Simulation summary

Calculations on an In_{Pd} center in Pd (1 out of 27) with DFT (r2SCAN) yield a cell parameter a of 3.925 angstrom, a mean dopant–neighbour distance over the 12 closest atoms of 2.782 angstrom and a volumetric strain based on volume per atom of 1.022 %. With DFT-PBEsol, we obtain for a (112̄0)-oriented NiPt surface (No. 187) (t_film = 5.4 Å) a work function of 5.2 eV. Calculations on a (112̄0)-oriented LiNbO3-type MgSiO₃ surface (t_film = 4.8 Å) with DFT-PBEsol yield an E_vac − E_CBM of 3.0 eV. With PET-MAD-S 1.6 (machine-learned potential), we obtain for Bi₃Se₄ (No. 166) (remark: doubtful: it includes the strain energy of another functional's geometry) an E_form of -0.3 eV per atom. In experiments on it, the formation enthalpy is -204.5 kJ/mol (powder, 298 K, EMF of concentration cells). Calculations on a N_{O} center in TiO₂-II (1 out of 16) with DFT-PBEsol yield a net spin magnetization integrated over the cell of 1 μB and a maximum site-projected spin moment of 0.540 μB. With DFT-PBE, we obtain for the (0001) surface of α-quartz SiO2 (P3221) (11.0 Å film) a mean distance to the closest neighbouring atom of 1.603 angstrom, a slab thickness between the outermost nuclei of 10.27 angstrom and a shortest interatomic distance of 1.527 angstrom. Calculations on a two-dimensional crystal of TiSnS₂Se₂ (No. 8) (1-layer-thick film) with r2SCAN+D3(BJ) yield an energy of cleavage of 0.3 J/m2. Calculations on kesterite-type Cu₂ZnGeSe₄ with MACE-MPA-0 (machine-learned potential) yield a bulk modulus B0 of 58 GPa. Calculations on a (010)-oriented SnGeO₄ surface (No. 65) (t_film = 13.1 Å) with DFT-PBEsol yield an E_vac − E_CBM of 6.5 eV. With vdW-DF2, we obtain for RhCo (P63/mmc) a calculated bandgap energy of 0.0 eV. Calculations on Cd₄Se₂STe (No. 25) with Stillinger-Weber (force field) yield a polycrystalline transverse sound velocity of 2.284 km/s and a Debye temperature from elastic constants of 247.8 K. With DFT-PBE, we obtain for Ti₂HfCN₂ (No. 139) a cell parameter a of 3.136 angstrom, a cell parameter along the c axis of 13.03 angstrom, a density of 8.146 g/cm^3, a mean distance to the closest neighbouring atom of 2.124 angstrom and a shortest interatomic distance of 2.081 angstrom. With DFT-PBE, we obtain for a (112̄0)-oriented SnCdSeTe surface (No. 160) (t_film = 8.7 Å) a specific surface energy of 0.1 J/m2. Calculations on VNbAs₂Br₂ (No. 8) with PBE+D3(BJ) yield an E_form of -0.4 eV per atom. Calculations on the (010) surface of ScMnAu4 (C2/m) (5.4 Å film) with DFT-PBE yield a calculated bandgap energy of 0.0 eV. With PW91, we obtain for a (100)-oriented BPS₄ surface (No. 82) (t_film = 10.6 Å) (remark: doubtful: it includes the strain energy of another functional's geometry) a specific surface energy of 0.5 J/m2. With PBE+D3(BJ), we obtain for a V_{S}× center in Mo₂SSe₃ (No. 156) (24-atom supercell at -1% (0001) epitaxial strain) a mean radial displacement of the defect's first coordination shell (positive outward) of -0.026 angstrom and a max. displacement of host atoms of 0.035 angstrom. With DFT (LDA), we obtain for a sheet of HfZrSe6 (Pm) (2 layers) a work function of 5.5 eV. Calculations on a V_{Mg}× center in alpha-PbO2-type MgH₂ (24-atom host supercell) with DFT-PBE yield a calculated largest Eg near the Fermi energy of 3.023 eV and a calculated highest occupied to lowest unoccupied eigenvalue gap of 3.023 eV. Calculations on a film with its surfaces parallel to the (110) planes of InSb (~11 Å thick, outermost Sb replaced by P) with DFT (LDA) yield an ionization potential (IP) of 4.9 eV. Calculations on a Ge_{P} center in Zn₂PI (No. 160) (1 out of 7) with PBEsol+D3 (remark: doubtful: the moment doesn't fit the electron count, so bands are partly filled on this k-mesh) yield a calculated largest Eg near the Fermi energy of 0.703 eV and a calculated highest occupied to lowest unoccupied eigenvalue gap of 0.000 eV. Calculations on a film with its surfaces parallel to the (110) planes of KCl (~8 Å thick, outermost K replaced by Rb) with hybrid DFT (HSE06) yield a calculated bandgap energy of 5.2 eV. Calculations on SnGeSi (No. 156) with DFT-PBEsol yield an electronic DOS in a window of about ±0.4 eV centered on the Fermi energy of 0.091 states/eV per atom. With MACE-MPA-0 (machine-learned potential), we obtain for the (11-20) surface of L11 PtCu (R-3m) (4.1 Å film) a specific surface energy of 1.9 J/m2.